Q: What does LDA+U give for O1-NiO₂ [P3̄m1] (remark: doubtful: it relaxed to a cell whose proportions differ from the given one's by over 8%; without LO-TO splitting)?
A: The highest Γ-point phonon frequency is 696 cm-1.

Q: What does r²SCAN give for orthorhombic Nb₄Ta₄SiGe₃ [Amm2] (remark: without LO-TO splitting)?
A: The highest Γ-point phonon frequency is 378 cm-1.

Task: estimate the HSE06 result for orthorhombic Zr₄PtZn [Cmmm] (remark: without LO-TO splitting).
Answer: highest Γ-point phonon frequency 225 cm-1

Q: What does r²SCAN give for triclinic In₅GaAl₂O₁₂ [P1] (under biaxial strain of +1% in the (100) plane) (remark: without LO-TO splitting)?
A: The highest Γ-point phonon frequency is 711 cm-1.

Task: estimate the GGA-PBEsol result for KSr2O6I [R-3] (+1.5% biaxial strain in the (11-20) plane, other dimensions held) (remark: without LO-TO splitting).
Answer: highest Γ-point phonon frequency 681 cm-1

Task: estimate the r²SCAN result for tetragonal CuAgZnSiSe₄ [I4̄] (remark: without LO-TO splitting).
Answer: highest Γ-point phonon frequency 399 cm-1

Task: estimate the r²SCAN result for rock-salt TiC (remark: without LO-TO splitting).
Answer: highest Γ-point phonon frequency 513 cm-1

Task: estimate the GGA-PBEsol result for hexagonal KInO₂ [P6₃/mmc] (under biaxial strain of +1% in the (112̄0) plane) (remark: without LO-TO splitting).
Answer: highest Γ-point phonon frequency 489 cm-1

Task: estimate the PET-OMAD-S (machine-learned potential) result for cubic Cu₇Ge [Fm3̄m] (remark: without LO-TO splitting).
Answer: highest Γ-point phonon frequency 243 cm-1

Task: estimate the GGA-PBEsol result for tetragonal Cd₂SnSiP₄ [I4̄] (under biaxial strain of +2.4% in the (110) plane) (remark: without LO-TO splitting).
Answer: highest Γ-point phonon frequency 439 cm-1

Task: estimate the PET-MAD-S 1.6 (machine-learned potential) result for orthorhombic Sr₂CdSb₂ [Cmc2₁] (+0.5% [001] uniaxial strain) (remark: without LO-TO splitting).
Answer: highest Γ-point phonon frequency 158 cm-1

Task: estimate the GGA-PBEsol result for Mg6InAl [Amm2] (remark: without LO-TO splitting).
Answer: highest Γ-point phonon frequency 261 cm-1

Q: What does PET-OMat-S (machine-learned potential) give for tetragonal ZnSiBi₂ [I4̄2d] (remark: without LO-TO splitting)?
A: The highest Γ-point phonon frequency is 287 cm-1.

Q: What does GGA-PBEsol give for YInF6 [Fm-3m] (remark: without LO-TO splitting)?
A: The highest Γ-point phonon frequency is 607 cm-1.

Q: What does GGA-PBEsol give for rhombohedral B₆P [R3̄m] (remark: without LO-TO splitting)?
A: The highest Γ-point phonon frequency is 1059 cm-1.

Task: estimate the HSE06 result for monoclinic GeSnSSe [Cm] (remark: doubtful: it relaxed to a cell whose proportions differ from the given one's by over 8%; without LO-TO splitting).
Answer: highest Γ-point phonon frequency 294 cm-1

Q: What does HSE06 give for rhombohedral AgSbF₆ [R3̄] (remark: without LO-TO splitting)?
A: The highest Γ-point phonon frequency is 636 cm-1.

Q: What does MACE-MPA-0 (machine-learned potential) give for hexagonal LaAlSn [P6̄m2] (remark: without LO-TO splitting)?
A: The highest Γ-point phonon frequency is 323 cm-1.

Task: estimate the HSE06 result for orthorhombic BaSrZnAs₂ [Cmc2₁] (remark: without LO-TO splitting).
Answer: highest Γ-point phonon frequency 188 cm-1

As measured, PtS2 (P-3m1) has a highest zone-centre phonon of 343 cm⁻¹ (film, Raman).
Q: What does rVV10 give for 1T-PtS₂ (remark: without LO-TO splitting)?
A: The highest Γ-point phonon frequency is 319 cm-1.

Task: estimate the r²SCAN result for Mg2Nb2O7 [C2/m] (remark: without LO-TO splitting).
Answer: highest Γ-point phonon frequency 923 cm-1

Q: What does PET-OMat-S (machine-learned potential) give for Al2HfN [Immm] (remark: without LO-TO splitting)?
A: The highest Γ-point phonon frequency is 438 cm-1.

Task: estimate the r²SCAN result for rhombohedral CaSc₂ZrO₆ [R3] (+3.6% [112̄0]/[0001] shear strain) (remark: without LO-TO splitting).
Answer: highest Γ-point phonon frequency 662 cm-1

Experiment gives ZnO (P63mc) a highest zone-centre phonon of 552 cm⁻¹ (the silent B1 mode, at 10 K, by inelastic neutron scattering, on a single crystal).
Task: estimate the Tersoff (force field) result for cubic ZnO [F4̄3m] (-2.4% [001] uniaxial strain) (remark: without LO-TO splitting).
Answer: highest Γ-point phonon frequency 708 cm-1